{"compound": "rhombohedral ordered In0.5Al1.5O3", "space_group": "#146", "system": "neutral Va_{Al} (site 3 of 3), 40-atom cell, from the pure elements", "method": "SevenNet-l3i5 (machine-learned potential)", "energy of formation [eV]": 11.42}
{"compound": "tetragonal SnCuO2", "space_group": "#99", "system": "two-dimensional (2D) nanosheet, 2 layers", "method": "GGA-PBEsol", "calculated band-gap energy [eV]": 0.00}
{"compound": "Zn2GaAl3O8", "space_group": "R-3m", "system": "F substituting for O (next to 2 Al, 1 Ga and 1 Zn), 1 in 16", "method": "GGA-PBEsol", "substitutional energy [eV]": 1.97}
{"compound": "rhombohedral ordered Hf0.25Zr0.5Ti0.25N", "space_group": "#160", "system": "neutral Va_{Zr} (site 1 of 2), 32-atom cell, from the pure elements", "method": "PET-OMat-S (machine-learned potential)", "energy of formation [eV]": 2.52}
{"compound": "tetragonal NaZnAs", "space_group": "#129", "system": "neutral Va_{Zn}, 24-atom cell, from the pure elements", "method": "PET-OMat-S (machine-learned potential)", "energy of formation [eV]": 1.24}
{"compound": "triclinic ordered Ta0.5Nb0.5C", "space_group": "#1", "system": "Mo_{Nb} (site 2 of 3), 1 in 6", "method": "GGA-PBEsol", "electronic DOS in a window of about ±0.4 eV centered on the Fermi energy [states/eV per atom]": 0.335}
{"compound": "monoclinic ordered Hf0.5Ti0.5AsBr", "space_group": "#6", "system": "two-dimensional (2D) nanosheet, 2 layers", "method": "rVV10", "calculated band-gap energy [eV]": 0.59}
{"compound": "hexagonal ordered InTe0.5Se0.5", "space_group": "#186", "system": "Sn_{In} (next to 1 In and 3 Se), 1 in 16", "method": "optB88-vdW", "remark": "doubtful: the moment doesn't fit the electron count, so bands are partly filled on this k-mesh", "net spin magnetisation per cell [μB]": 0.553, "highest spin magnetic moment among all atomic sites [μB]": 0.101}
{"compound": "trigonal MgCd2Zn3Se6", "space_group": "#157", "method": "PBE+D3(BJ)+U", "calculated band-gap energy [eV]": 1.24}
{"compound": "monoclinic Ga3NPAs", "space_group": "#8", "system": "(010) slab, 7.3 Å film", "method": "vdW-DF-cx", "remark": "doubtful: it includes the strain energy of another functional's geometry", "surface energy γ [J/m^2]": 0.83}
{"compound": "Cr3Si-type trimolybdenum silicide", "system": "W_{Mo}, 4.17% W", "method": "GGA-PBEsol", "unit cell dimension a [Å]": 4.866, "average distance from the dopant site to its 14 nearest neighbors [Å]": 2.828, "relative change in mean atomic volume [%]": 0.219}
{"compound": "trigonal ordered In0.5Ga0.5Se0.5Te0.5", "space_group": "#156", "method": "PET-MAD-S 1.6+D3(BJ) (machine-learned potential)", "stiffness matrix element C44 [GPa]": 10.01}
{"compound": "rhombohedral ZnSnN2 (zinc tin nitride)", "space_group": "#160", "method": "GGA-PBE", "cell volume per atom [Å^3/atom]": 14.1}
{"compound": "BN (boron nitride)", "system": "Si_{B} in a sheet, 25% Si", "method": "r²SCAN", "net spin magnetisation per cell [μB]": 1, "highest spin magnetic moment among all atomic sites [μB]": 0.097}
{"compound": "L12 Ag3Au", "space_group": "#221", "system": "(111) slab, 7.2 Å film", "method": "GGA-PBE", "surface energy γ [J/m^2]": 0.79}
{"compound": "orthorhombic Zr2NbCN2", "space_group": "#44", "method": "GGA-PBEsol", "electronic DOS in a window of about ±0.4 eV centered on the Fermi energy [states/eV per atom]": 0.333}
{"compound": "ordered NbTe0.5S0.5Se", "system": "two-dimensional (2D) nanosheet", "method": "DFT-LDA", "remark": "doubtful: the cell and its end members may not have kept one structure", "alloy formation energy referenced to the corresponding NbSSe and NbTeSe sheets [meV/atom]": -13.24}
{"compound": "orthorhombic ordered Cd0.5Zn0.5Se0.75S0.25", "space_group": "#42", "method": "PW91", "direction-averaged hole mass m_h (harmonic mean) [m_0]": 0.219}
{"compound": "rhombohedral ordered Hf0.6Zr0.4N", "space_group": "#166", "system": "O_{N} (next to 6 Hf), 6.67% O", "method": "GGA-PBE", "electronic DOS in a window of about ±0.4 eV centered on the Fermi energy [states/eV per atom]": 0.321}
{"compound": "delta-AuSn", "space_group": "#194", "method": "MACE-MPA-0 (machine-learned potential)", "cell volume per atom [Å^3/atom]": 23.8, "expt.": "volume = 22.35 Å³/atom (diffraction)"}
{"compound": "Ge2SSe", "space_group": "Cm", "system": "neutral Ge interstitial, 36-atom cell, from the pure elements", "method": "GGA-PBEsol", "energy of formation [eV]": 2.19}
{"compound": "cubic ZrB12 (zirconium dodecaboride)", "space_group": "#225", "system": "(001) slab, 3.7 Å film", "method": "GGA-PBEsol", "vacuum work function [eV]": 5.97}
{"compound": "rhombohedral ordered Ge0.1Si0.9", "space_group": "#160", "system": "Mg_{Si} (site 4 of 9), 1 in 36", "method": "r²SCAN", "remark": "doubtful", "substitutional energy [eV]": 2.20}
{"compound": "orthorhombic HfZrN", "space_group": "#31", "method": "r2SCAN+SOC", "electronic DOS in a window of about ±0.4 eV centered on the Fermi energy [states/eV per atom]": 0.417}
{"compound": "CoAuSe4", "space_group": "P21/c", "system": "(010) surface, 12.0 Å film", "method": "GGA-PBE", "vacuum work function [eV]": 5.06}
{"compound": "Ge2STe", "space_group": "Cm", "method": "r²SCAN", "remark": "doubtful: it includes the strain energy of another functional's geometry", "formation enthalpy [eV/atom]": -0.08}
{"compound": "rhombohedral ordered In0.5Ga0.5AlO3", "space_group": "#146", "method": "DFT-LDA", "calculated largest E_g near the Fermi energy [eV]": 3.183, "calculated occupied-unoccupied gap [eV]": 3.183}
{"compound": "rock-salt lead monotelluride", "space_group": "#225", "system": "(001) slab, 9.7 Å film", "method": "DFT-LDA", "ionization potential [eV]": 4.75, "expt.": "PbTe (Fm-3m): ionisation energy = 5 eV (photoemission threshold)"}
{"compound": "triclinic SiO2 (silicon(IV) oxide)", "space_group": "#1", "system": "neutral Va_{O} (site 3 of 8), 24-atom cell, O-rich", "method": "vdW-DF-C09", "remark": "doubtful: it includes the strain energy of another functional's geometry", "energy of formation [eV]": 5.27}
{"compound": "tetragonal WTeMo2O12", "space_group": "#75", "method": "PET-MAD-S 1.6 (machine-learned potential)", "cell volume per atom [Å^3/atom]": 13.2}
{"compound": "KO", "space_group": "P-62m", "system": "Cl substituting for O (site 1 of 2), 1 in 18", "method": "SevenNet-0 (machine-learned potential)", "substitutional energy [eV]": -1.24}
{"compound": "orthorhombic ordered Hf0.75Zr0.25O2", "space_group": "#38", "system": "neutral Va_{Hf} (site 2 of 2), 24-atom cell", "method": "GGA-PBE", "calculated largest E_g near the Fermi energy [eV]": 4.191, "calculated occupied-unoccupied gap [eV]": 0.000}